Simulation summary

Experimentally, AgNaO (I4/mmm) has a volume of 17.43 Å³/atom (diffraction). At the PBEsol level, tetragonal AgNaO (space group I4/mmm, no. 139) shows a volume per atom of 16.9 Å3/atom.
Measurements on SiO2 (amorphous) find an ionisation energy of 9.4 eV. According to LDA, the α-cristobalite silicon dioxide(100) surface (space group P41212, no. 92) (10.2-Å-thick slab) has an ionization energy of 7.37 eV.
At the r2SCAN level, the (100) surface of Ru2Ir (space group Immm) (5.4 Å film) shows an electron work function of 4.79 eV.
At the MACE-MPA-0 (machine-learned potential) level, orthorhombic Ta2HfSr3O9 (space group Cmmm, no. 65) shows a formation energy per atom of -3.17 eV atom⁻¹.
At the rev-vdW-DF2 level, rhombohedral Sc2SnTe4 (space group R-3m, no. 166) shows a unit-cell parameter a of 4.218 Å and a cell length c of 41.70 Å.
According to PBEsol, the alpha-sodium metaaluminate(11-20) surface (4.3-Å-thick slab) has an average distance from each atom to its closest neighbor of 1.947 Å, a distance between the top and bottom atomic planes of the slab of 3.438 Å and a shortest interatomic distance d_min of 1.748 Å.
At the PBE level, the (110) facet of cubic nickel disilicide (NiSi2) (space group Fm-3m, no. 225) (9.6-Å-thick slab) shows an average distance from each atom to its closest neighbor of 2.323 Å, a distance between the top and bottom atomic planes of the slab of 7.778 Å and a shortest interatomic distance d_min of 2.283 Å.
According to PET-MAD-S 1.6 (machine-learned potential), hexagonal SnAlMg6 (space group P-6m2, no. 187) has a formation energy per atom of -0.06 eV atom⁻¹.